Simulation summary

crystal, symmetry, case, functional, remark, theoretical band gap [eV], expt.
α′-FeCo, -, -0.8% uniaxial strain along [001], rVV10, -, 0.00, "unstrained FeCo (phase not stated): band gap 0 eV (metallic, no gap)"
rhombohedral ordered AlP0.5As0.5, "R3m, no. 160", -, DFT-HSE06, -, 2.06, -
tetragonal WNb, "P4/mmm, no. 123", -, vdW-DF3-opt2, -, 0.00, -
cubic LaSb, "Pm-3m, no. 221", on the lattice of LaAs, DFT-HSE06, -, 0.00, "unstrained LaSb (NaCl type, Fm-3m): band gap 0 eV (a metal, no gap)"
cubic WV4Ti, "F-43m, no. 216", -, HSEsol, -, 0.00, -
Pt3Ni, P4/mmm, -0.8% uniaxial strain along [001], WC, -, 0.00, -
monoclinic Mo2Lu2C3, "C2/m, no. 12", +1.5% biaxial strain in the (001) plane, OFR2, -, 0.00, -
monoclinic NbBiO4, "C2/c, no. 15", -, LAK, doubtful: this method may have relaxed the cell to another structure than the given one, 3.54, "NbBiO4 (Pnna): band gap 3.08 eV (powder, diffuse reflectance)"
cubic Al3Np, "Pm-3m, no. 221", +4.5% uniaxial strain along [110], LDA (VWN), not the ground state, 0.00, -
Cs2BaCd2Se4, C2/m, -, B3LYP, -, 2.73, -
tetragonal ordered Sr0.5Ca0.5Se2, "P4/nbm, no. 125", on the lattice of SrCaTe4, BLYP+D3, -, 0.83, -
rhombohedral ScKTe2, "R-3m, no. 166", -, HSE12, -, 1.86, -
trigonal LaCaNaBr6, "P3, no. 143", -, mBEEF, -, 3.34, -
tetragonal Pt5TiP, "P4/mmm, no. 123", +2% biaxial strain in the (001) plane, PBEsol+DMFT, -, 0.00, -
trigonal HgCd2MgS4, "P3m1, no. 156", on the lattice of MgCd2HgSe4, DFT-HSE06, -, 1.51, -
cubic AsF3, "Fm-3m, no. 225", -, DFT-r2SCAN, -, 2.75, -